Computed values

Task: estimate the HSE06@PBE result for CsCdAs3O6 (R3).
Answer: calculated band-gap energy 3.77 eV

Q: What does DD-PBE0 give for CClN (I4mm) (at 3 GPa)?
A: The calculated band-gap energy is 8.30 eV.

Task: estimate the rSCAN result for MnAu2Ga (Fm-3m) (in the unit cell of MnRh2Ga).
Answer: calculated band-gap energy 0.00 eV

Q: What does HSE give for Co2WSi3 (P-4m2) (biaxially strained by +1.6% in the (001) plane, cell otherwise fixed)?
A: The calculated band-gap energy is 0.72 eV.

Task: estimate the r²SCAN result for RbBaCl3 (P4/mbm).
Answer: calculated band-gap energy 5.23 eV

Task: estimate the HSE06+D3(BJ) result for C38H40Cl6N6O2S2 (P-1) (external pressure of 1 GPa).
Answer: calculated band-gap energy 1.01 eV

Q: What does vdW-DF2 give for CdClI (C2/m)?
A: The calculated band-gap energy is 1.87 eV.

Q: What does HSE give for Ru2As3P (Pm) (-2.4% biaxial strain in the (001) plane)?
A: The calculated band-gap energy is 0.79 eV.

Q: What does HSEsol give for epsilon-elemental iron (under uniaxial strain of +1% in the [1-100] direction)?
A: The calculated band-gap energy is 0.00 eV.
In experiments on unstrained Fe (Im-3m), the band gap is 0 eV (a metal, no gap).

Q: What does HSE give for KCrF6 (R-3) (magnetic moments in a 120° spiral)?
A: The calculated band-gap energy is 2.92 eV.

Q: What does HSE give for KTlAu2I4 (I222) (-1.2% (010) biaxial strain)?
A: The calculated band-gap energy is 3.52 eV.

Task: estimate the DFT-LDA result for R-phase NiTi (P-3).
Answer: calculated band-gap energy 0.00 eV
When NiTi (phase not stated) is measured, the band gap is 0 eV (metallic, no gap).

Task: estimate the MGGAC result for VNiAs (Pnma) (under uniaxial strain of +2% in the [100] direction).
Answer: calculated band-gap energy 0.00 eV

Q: What does DFT-LDA give for SnSeS (P4/mbm)?
A: The calculated band-gap energy is 0.00 eV.
When SnSeS (alloy, P-3m1) is measured, the band gap is 1.59 eV (nanostructure, diffuse reflectance).

Task: estimate the HISS result for rubidium iodide (RbI) (R3m).
Answer: calculated band-gap energy 5.04 eV
In experiments on RbI (rocksalt, Fm-3m), the band gap is 6.1 eV.

Q: What does M06-SX give for Ba2Ag4Sn2SeS5Te2 (P1)?
A: The calculated band-gap energy is 1.49 eV.